Measurements on GaN (wurtzite, P63mc) find a band gap of 3.4 eV (optical) and a band gap of 3.39 eV (298 K). Within HSE06, rock-salt gallium mononitride is found to have a calculated Eg (direct) of 4.15 eV and a calculated Eg (with SOC) of 1.90 eV.
Mo3Hf (space group No. 71) was studied in r2SCAN, where its density of electronic states at εF equals 0.58 per eV per atom.
RhCo3 (space group No. 59) was studied in r2SCAN, where its E_form equals 0.01 eV per atom.
Mn3Cr3B8 (space group No. 25) was studied in r2SCAN, where its ⟨V_Bader⟩(Cr) equals 8.8 Å^3, its ⟨V_Bader⟩(Mn) equals 8.4 Å^3 and its ⟨V_Bader⟩(B) equals 7.7 Å^3.
Within r2SCAN, Ag2MgCa6 (space group No. 71) is found to have a 4d orbital population per Ag atom (occupied states) of 9.9 and an occupied Ag 4d band center relative to the Fermi level of -5.13 eV.
K2C3O3N3H (dipotassium hydrogen cyanurate) (space group No. 63) was studied in r2SCAN, where its rate of change of the band gap with pressure equals -36.5 meV/GPa, its calculated ∂Eg/∂(ln V) equals 1.08 eV, its calculated logarithmic volume derivative of the minimum direct bandgap equals 1.11 eV and its bulk modulus (K) equals 29.6 GPa.
Within r2SCAN+U+rVV10, VAg2Br6 (space group No. 15) is found to have a volume per atom of 32.0 Å^3/atom.
Within r2SCAN+rVV10, RhCo3Se8 (space group No. 12) is found to have an E_form of -0.34 eV per atom.